rhombohedral beta-CuCNS, uniaxial strain ε = +2% along [11-20] by BLYP -> volume 18.8 Å³ per atom [measured: unstrained CuCNS (Pbca): volume = 16.53 Å³/atom (diffraction)]